[HSE06] chalcopyrite AgGaSe2 (I-42d): cell volume per atom = 25.1 Å³/atom; vs experiment: volume = 24.42 Å³/atom (diffraction)
[PBEsol] ZrTi5Al3 (P-6m2): heat of formation = -0.31 eV atom⁻¹
[r2SCAN+rVV10] rubidium copper zinc antimonide Rb2CuZn3Sb4 (P4_2/mcm): density = 5.60 g/cc, formation energy ΔEcp relative to the most competing phases = 41 meV/atom, cohesive energy per atom = 2.48 eV atom⁻¹, N(EF) = 0.21 per eV per atom
[r2SCAN] strontium manganese vanadium oxide Sr2MnVO6 (Fm-3m): density = 5.67 g/cc, cohesive energy per atom = 5.68 eV atom⁻¹, N(EF) = 0.212 per eV per atom
[r2SCAN+U+rVV10] Cs4Ni3PdCl12 (Im-3m): net magnetization = 0.00 μB/atom
[HSE06] potassium telluride KTe (P6_3/mmc): calculated lowest direct bandgap = 1.46 eV
[r2SCAN] rubidium zinc iron sulfide Rb2ZnFe2S4 (P4_2/nnm): maximum altermagnetic spin splitting = 0.22 eV, mean altermagnetic spin-splitting energy ⟨ΔE⟩ = 0.084 eV, energy of the lowest non-altermagnetic order relative to the lowest altermagnetic order = 0.2 meV per magnetic atom
[r2SCAN+U] cobalt vanadium oxide CoV2O6 (I4/mmm): formation energy ΔEcp relative to the most competing phases = 39 meV/atom
[r2SCAN+rVV10] strontium calcium fluoride SrCa2F6 (P-3m1): calculated bandgap = 7.67 eV
[r2SCAN] Mn2NI (R-3m): density = 6.19 g/cc, formation energy ΔEcp relative to the most competing phases = 334 meV/atom, cohesive energy per atom = 3.42 eV atom⁻¹
[PBE] calcium tin fluoride CaSn2F6 (Ibam): heat of formation = -2.80 eV atom⁻¹
[r2SCAN] BeCN2 (I-4m2): cell volume per atom = 9.4 Å³/atom
[r2SCAN] TlBO3 (R-3c): calculated lowest direct bandgap = 1.82 eV
[r2SCAN+rVV10] TlCrO2 (P21/m): modulus of rigidity = 27 GPa, modulus of elasticity in tension = 66.2 GPa
[r2SCAN] Li3MnSb2 (P-4m2): heat of formation = -0.53 eV atom⁻¹
[PBE] thorium rhenium telluride Th2ReTe (P6_3/mmc): density = 10.86 g/cc, formation energy ΔEcp relative to the most competing phases = 142 meV/atom, cohesive energy per atom = 6.14 eV atom⁻¹, N(EF) = 0.67 per eV per atom
[PBE] scandium oxide Sc2O3 (Pbcn): cell volume per atom = 11.5 Å³/atom; vs experiment: Sc2O3 (Ia-3): volume = 11.89 Å³/atom (296 K, diffraction)
[r2SCAN] In6RuO12 (R-3) (remark: the magnetic order is undecided): net magnetization = 0.11 μB/atom
[HSE06] rubidium actinium cadmium telluride RbAcCdTe3 (Cmcm): calculated bandgap = 2.43 eV
[r2SCAN+U] lithium iron chromium oxide LiFeCr2O8 (P-4): cell volume per atom = 19.9 Å³/atom
[r2SCAN+rVV10] rubidium gold zirconium telluride RbAuZrTe3 (P2_1/m): density = 6.62 g/cc, formation energy ΔEcp relative to the most competing phases = -24 meV/atom, cohesive energy per atom = 3.95 eV atom⁻¹
[PBE] lithium strontium antimonide LiSrSb (Pnma): calculated bandgap = 0.71 eV
[derived from diffusion Monte Carlo on cohesion (with LDA's fixed nodes, against r2SCAN)] NaH (Fm-3m): decrease in E_coh on going to DMC = -0.03 eV atom⁻¹
[r2SCAN] lutetium iridium boride LuIr2B2 (Fddd): B0 = 214 GPa